DFT results

PET-MAD-S 1.6 (machine-learned potential) predicts that Zn5S2Se2Te (space group I-4m2) (remark: without LO-TO splitting) has a top optical phonon of 302 cm⁻¹.

PET-OMat-S (machine-learned potential) gives GeBi2S2Te2 (space group Imm2) (remark: without LO-TO splitting) a top optical phonon of 321 cm⁻¹.

MACE-MPA-0 (machine-learned potential) gives In5AlN6 (space group Pmm2) (remark: without LO-TO splitting) a top optical phonon of 650 cm⁻¹.

DFT (PBEsol) predicts that beryllium monosulfide (space group P63/mmc) (remark: without LO-TO splitting) has a top optical phonon of 597 cm⁻¹.

DFT (PBE) predicts that wurtzite InSb (space group P63mc) (remark: without LO-TO splitting) has a top optical phonon of 166 cm⁻¹. In the lab, InSb (zinc blende, F-43m) shows a highest zone-centre phonon of 180 cm⁻¹ (Raman spectroscopy).

DFT (PBEsol) predicts that GaAlN2 (space group R3m) (remark: without LO-TO splitting) has a top optical phonon of 707 cm⁻¹.

DFT (PBE) predicts that GeSb2SeTe3 (space group Imm2) (remark: without LO-TO splitting) has a top optical phonon of 201 cm⁻¹.

SevenNet-0 (machine-learned potential) gives ZrNb3O8 (space group Pmm2) (remark: without LO-TO splitting) a top optical phonon of 718 cm⁻¹.

PET-OMAD-S (machine-learned potential) predicts that wurtzite indium monophosphide (space group P63mc) (remark: without LO-TO splitting) has a top optical phonon of 321 cm⁻¹. When InP (F-43m) is measured, the highest zone-centre phonon is 304 cm⁻¹ (at room temperature, by Raman scattering, on a single crystal).

DFT (PBEsol) predicts that nickel diarsenide (space group C2/c) (remark: without LO-TO splitting) has a top optical phonon of 323 cm⁻¹.

DFT (PBEsol) gives K2NiO2 (space group I4/mmm) (-1% isotropic strain within the (001) plane) (remark: without LO-TO splitting) a top optical phonon of 828 cm⁻¹.

CHGNet 0.3.0 (machine-learned potential) gives BST 50/50 (space group Fm-3m) (-3% [111] uniaxial strain) (remark: without LO-TO splitting) a top optical phonon of 792 cm⁻¹.